| compound | symmetry | observed | method | remark | result |
|---|---|---|---|---|---|
| inverse Heusler Fe2CoGe | - | saturation moment per atom 1.25 μB (polycrystal, 5 K, SQUID magnetometry at 5 T) | r²SCAN | - | largest atomic magnetic moment 2.84 μ_B; saturation magnetization 1.48 T; absolute DOS spin polarization at E_F 40 %; energetic preference for ferromagnetism over the lowest-lying alternative ordering 98 meV per magnetic atom |
| LaRh3Be | Pm-3m | - | r²SCAN | the magnetic order is undecided | largest atomic magnetic moment 0.16 μ_B; saturation magnetization 0.07 T; absolute DOS spin polarization at E_F 18 %; energetic preference for ferromagnetism over the lowest-lying alternative ordering 1 meV per magnetic atom |
| Ti2Nb3Si3 | P63/mcm | - | r²SCAN | the magnetic order is undecided | largest atomic magnetic moment 0.15 μ_B; saturation magnetization 0.08 T; absolute DOS spin polarization at E_F 1 %; energetic preference for ferromagnetism over the lowest-lying alternative ordering 2.4 meV per magnetic atom |
| ScCoSb | #62 | - | r²SCAN | - | largest atomic magnetic moment 1.23 μ_B; saturation magnetization 0.21 T; absolute DOS spin polarization at E_F 8 %; energetic preference for ferromagnetism over the lowest-lying alternative ordering 40 meV per magnetic atom |
| CaScSi | #62 | - | r²SCAN | - | largest atomic magnetic moment 0.40 μ_B; saturation magnetization 0.16 T; absolute DOS spin polarization at E_F 99 %; energetic preference for ferromagnetism over the lowest-lying alternative ordering 20 meV per magnetic atom |
| Ba3Gd2Y2O9 | #146 | - | r²SCAN | - | largest atomic magnetic moment 6.83 μ_B; saturation magnetization 0.00 T; energetic preference for ferromagnetism over the lowest-lying alternative ordering -4 meV per magnetic atom |
| EuIrP | P213 | - | r²SCAN | the magnetic order is undecided | largest atomic magnetic moment 6.72 μ_B; saturation magnetization 1.31 T; absolute DOS spin polarization at E_F 79 %; energetic preference for ferromagnetism over the lowest-lying alternative ordering 3 meV per magnetic atom |
| Hf3Mn3BAs2 | #189 | - | r²SCAN | - | largest atomic magnetic moment 3.10 μ_B; saturation magnetization 0.70 T; absolute DOS spin polarization at E_F 24 %; energetic preference for ferromagnetism over the lowest-lying alternative ordering 29.7 meV per magnetic atom |